rutile WO2 in P42/mnm by PET-MAD-S 1.6 (machine-learned potential) => lowest optical phonon frequency at Γ (imaginary shown as negative) 148.8 cm-1
C4 Nb1 Ta3 in Pmmm, ε_[001] = +0.75%, uniaxial by PBE => distance from tantalum to the furthest atom in its first coordination sphere 2.254 angstrom, mean strain normal to the load axis -0.183 %
MnPTe3, sheet by LDA (VWN) => magnetization M 0.3 μ_B/atom
SrGeMoO6 in P312 by HSE03 => computed minimum direct energy gap 3.046 eV
Ni2 Pt1 in P2/m, (001) biaxial strain, ε = +0.5% by PBEsol => magnetization M 0.5 μ_B/atom
S1 Se1 Zn2 in P3m1, (0001) biaxial strain, ε = +1.5% by PET-OMat-S (machine-learned potential) => volume 22 Å3/atom
Ge4 Si1 Sn3 in R3, (0001) biaxial strain, ε = -1% by r2SCAN => a-axis length 10.19 angstrom, lattice parameter c 6.485 angstrom, crystal density 5.769 g/cm³, nearest-neighbor distance averaged over all atoms 2.520 angstrom, minimum first-shell distance around Si 2.381 angstrom, distance from silicon to the furthest atom in its first coordination sphere 2.563 angstrom
Cd1 Se1 Te1 Zn1 in P3m1 by PBE => volume 29 Å3/atom
Al1 In1 O6 Sc2 in R3, (0001) biaxial strain, ε = +1% by LDA => energy relative to the unstrained structure 2.705 meV atom⁻¹, average in-plane stress (tensile positive) 4.010 GPa
Cd2MgSeTe2 in P3m1, +1% biaxial strain in the (0001) plane by SevenNet-l3i5+D3(BJ) (machine-learned potential) => energy relative to the unstrained structure 1.353 meV atom⁻¹, average in-plane stress (tensile positive) 0.672 GPa
Fe1 Ni2 Pt1 in R-3m by SevenNet-0 (machine-learned potential) => lowest optical phonon frequency at Γ (imaginary shown as negative) 60.41 cm-1
As7 Ga6 In1 in R3m, at p = 4 GPa by PBEsol => a-axis length 3.974 angstrom, lattice parameter c 68.31 angstrom, crystal density 5.640 g/cm³, nearest-neighbor distance averaged over all atoms 2.418 angstrom, minimum first-shell distance around In 2.520 angstrom, distance from indium to the furthest atom in its first coordination sphere 2.577 angstrom
S1 Se2 Sn5 Te2 in Imm2 by PBEsol => a-axis length 4.269 angstrom, unit-cell parameter b 6.084 angstrom, lattice parameter c 21.35 angstrom, crystal density 6.221 g/cm³, nearest-neighbor distance averaged over all atoms 2.962 angstrom
Nb1 Se4 V1 in Cmmm by LDA => computed band gap E_g 0.0 eV
La2MnAlO6 in P4/mmm by PBEsol (remark: doubtful) => largest single-site spin moment (m_max) 3.129 Bohr magnetons
monoclinic TiO in C2/m, -3% biaxial strain in the (001) plane by PET-MAD-S 1.6 (machine-learned potential) => volume 10 Å3/atom; vs experiment: unstrained TiO (C2/m): volume 10.80 Å³/atom (diffraction)
K5 Na1 Se3 in P-62m, at p = 3 GPa by WC => volume 30 Å3/atom
glaserite-type K3NaSe2O8 in P-3m1, -3% uniaxial strain along [1-100] by PBEsol (remark: doubtful) => reciprocal of the direction-averaged inverse hole effective mass 3.330 mₑ
Cr1 S4 V1 in P-6m2, (0001) biaxial strain, ε = -0.75% by rev-vdW-DF2 => DOS within ~0.2 eV of E_F 0.436 states/eV per atom, spin polarization near the Fermi level -12.56 %, largest single-site spin moment (m_max) 0.378 Bohr magnetons
Pt2Mo-type VNi2, ε_[100] = +1%, uniaxial by r2SCAN => volume 11 Å3/atom; vs experiment: unstrained VNi2 (Immm): volume 11.57 Å³/atom (diffraction)
ZnSnN2 in P3m1 by PBEsol => isotropic shear modulus μ (Hill approximation) 60.10 GPa, Hill Young's modulus E_H 157.8 GPa, C11 238.1 GPa, C12 112.8 GPa, C13 81.53 GPa, C33 240.5 GPa
TaMoS3Se in P3m1, -2% biaxial strain in the (0001) plane by PBE+D3(BJ) => volume 18 Å3/atom
Hf2Au in I4/mmm, -0.75% biaxial strain in the (001) plane by PET-MAD-S 1.6 (machine-learned potential) => volume 20 Å3/atom; vs experiment: unstrained Hf2Au (I4/mmm): volume 20.19 Å³/atom (diffraction)
Mo1 S1 Se1 in Cm, at p = 2 GPa by PBE+D3(BJ) => volume 18 Å3/atom
Hf1 Si4 Ti3 in Pm by LDA => volume 15 Å3/atom
L12 Pd3Au by PW91 (remark: doubtful) => average Fermi velocity 2.464 10⁵ m/s
RbTlMg2F6 in P4/mmm by PET-MAD-S 1.6 (machine-learned potential) (remark: without LO-TO splitting) => highest Γ-point phonon frequency 435 cm-1
rock-salt SrSe in Fm-3m, +2% biaxial strain in the (001) plane by PBE0 => computed band gap E_g 4.2 eV; vs experiment: unstrained SrSe (NaCl type, Fm-3m): optical gap 3.73 eV (300 K, absorption edge)
InBPAs in R3m by PBE+D3(BJ) (remark: without LO-TO splitting) => highest Γ-point phonon frequency 720 cm-1
Re1 Se1 Te1, 2D slab by PBE => nearest-neighbor distance averaged over all atoms 2.591 angstrom, thickness between the outermost atoms 3.201 angstrom, a-axis length 3.581 angstrom, average Re-site bond length (6 nearest neighbors) 2.616 angstrom
Cd2 Mg1 O4 Zn1 in P3m1 by r2SCAN => computed band gap E_g 0.8 eV
Mg1 O6 Sn2 Zn1 in R3, (0001) biaxial strain, ε = +3.6% by rigid-ion Morse (force field) => volume 12 Å3/atom